DFT results

According to LDA, K2S (dipotassium sulfide) in Fm-3m, No. 225 has a volume of 31 Å³/atom. In the lab, it shows a volume of 33.65 Å³/atom (diffraction).